We ran r²SCAN on Ba2AgTaO5 (space group Cmcm) and found that its calculated E_g is 2.19 eV.
When tetragonal ZnMn₃Te₄ (space group I4̄2m, No. 121) is calculated with HSE, the calculated E_g is 2.62 eV.
When triclinic PdHf₂O₅ (space group P1̄, No. 2) (without spin polarization) is calculated with r²SCAN, the calculated E_g is 1.54 eV.
When BF3 (space group P41212) is calculated with GW (G0W0 from r2SCAN), the calculated E_g is 14.47 eV.
We ran r²SCAN on orthorhombic Li₄Ca₁₈Ni₅Pd₉N₉ (space group Pmmm, No. 47) and found that its calculated E_g is 0.00 eV.
We ran HSEsol on tetragonal LiGaGeSe₄ (space group I4̄, No. 82) and found that its calculated E_g is 2.84 eV.
When orthorhombic Cs₂ZnPb (space group Cmcm, No. 63) is calculated with HSE, the calculated E_g is 0.70 eV.
When trigonal Mg₉SiSb₂N₂ (space group P3̄m1, No. 164) is calculated with HSE, the calculated E_g is 0.32 eV.
We ran HSE on orthorhombic LiMgVO₄ (space group Cmcm, No. 63) and found that its calculated E_g is 5.04 eV. Measurements on LiMgVO4 (Cmcm) find a band gap of 3.43 eV (powder, UV-Vis diffuse reflectance).
When Bi2S5 (space group P21) is calculated with r2SCAN+rVV10, the calculated E_g is 1.63 eV.
We ran r²SCAN on monoclinic NaAuHfO₃ (space group C2/m, No. 12) and found that its calculated E_g is 2.23 eV.
We ran HSE on hexagonal iron monosulfide (FeS) (space group P6̄2m, No. 189) and found that its calculated E_g is 2.06 eV. In experiments on FeS (P-62c), the band gap is 0.1 eV (p-type).